Computed values

DFT-HSE06 predicts that GeO$_3$Zn [R$\bar{3}$] (lattice fixed to that of ZnSnO$_3$) has a calculated band gap of 2.81 eV.

Experimentally, O2Zr (P42/nmc) has a band gap of 5.8 eV (tetragonal). DD-RSH-CAM+SOC gives O$_2$Zr [P4$_2$/nmc] a calculated band gap of 6.81 eV.

Experiment gives unstrained ZnS (2H, P63mc) a band gap of 3.91 eV (2 K, gap at Gamma). DFT-HSE06 predicts that wurtzite ZnS [P63mc] (-3% uniaxial strain along [1-100]) has a calculated band gap of 3.37 eV.

DFT-r2SCAN gives Mo$_2$NbReSe$_8$ [Pmm2] a calculated band gap of 0.00 eV.

r²SCAN+rVV10 predicts that InGa2AlP4 [I-4] has a calculated band gap of 1.90 eV.

RS-DDH gives Y2Sc2AlN5 [Immm] a calculated band gap of 1.16 eV.

DFT-HSE06 gives CsRhS2 [R-3m] a calculated band gap of 2.07 eV.

HISS gives Al$_3$Cu$_4$Hf [P4/mmm] (lattice fixed to that of HfIr$_4$Al$_3$) a calculated band gap of 0.00 eV.

QSGW gives Li$_2$N$_2$Ti [P$\bar{3}$m1] a calculated band gap of 2.20 eV.

DFT-HSE06 predicts that NiSbSn [R$\bar{3}$m] has a calculated band gap of 0.00 eV.

DFT (LDA) gives LiNbPtZn [F$\bar{4}$3m] a calculated band gap of 0.34 eV.

DFT-r2SCAN predicts that Li5AgH4At2 [C222] has a calculated band gap of 2.13 eV.

LC-ωPBE gives AlN$_2$Sc [P$\bar{4}$m2] (+2% (001) biaxial strain) a calculated band gap of 8.44 eV.

r²SCAN+SOC gives C$_3$Hf$_2$Nb [P$\bar{3}$m1] (uniaxially strained by -0.8% along [0001]) a calculated band gap of 0.00 eV.

r²SCAN+D3(BJ)-ATM+SOC gives Sr2PdAl [R3m] a calculated band gap of 0.00 eV.

DFT-HSE06 gives Rb2HOCl [P21/m] a calculated band gap of 5.21 eV.

r²SCAN+rVV10 predicts that AlSc$_3$Si$_2$ [Immm] has a calculated band gap of 0.00 eV.

DFT-HSE06 predicts that CdHfO$_3$ [R$\bar{3}$] (lattice fixed to that of MgHfO$_3$) has a calculated band gap of 5.28 eV.

r²SCAN+D3(BJ)-ATM gives C$_3$TaZr$_2$ [Immm] a calculated band gap of 0.00 eV.

When unstrained C (diamond, Fd-3m) is measured, the band gap is 5.47 eV (300 K). PBEsol+D3(BJ) predicts that C [Fd-3m] (-2.4% uniaxial strain along [111]) has a calculated band gap of 4.08 eV.

HSEsol gives V3Cu [Cmmm] a calculated band gap of 0.00 eV.

DFT-r2SCAN gives RuZn2Pd [Cmmm] a calculated band gap of 0.00 eV.

DFT (LDA) gives HIOPb [C2/m] a calculated band gap of 2.07 eV.

r²SCANh predicts that F$_6$NO$_2$Ru [Cmmm] has a calculated band gap of 3.17 eV.

N12 gives ZrTiB4 [P6/mmm] (2 + 2 superlattice) a calculated band gap of 0.00 eV.

DFT-r2SCAN gives BiSbTe$_3$ [P2$_1$/m] a calculated band gap of 0.65 eV.

PBEsol+DMFT gives AlRhW$_2$ [I4/mmm] a calculated band gap of 0.00 eV.

As measured, CdBiO2I (alloy, I4/mmm) has a band gap of 2.52 eV (nanostructure, optical absorption edge). DFT-HSE06 predicts that CdBiO2I [I4mm] has a calculated band gap of 2.39 eV.

r²SCANh predicts that K$_2$Li$_2$Se$_4$Zr [C2/m] has a calculated band gap of 1.77 eV.

DFT-HSE06 gives Au$_3$In [Pmmn] (P = 9 GPa) a calculated band gap of 0.00 eV.

DFT-r2SCAN predicts that Ag4IrCu [I422] has a calculated band gap of 0.00 eV.

DFT-HSE06 gives LuMg$_2$NbO$_6$ [R3] a calculated band gap of 5.42 eV.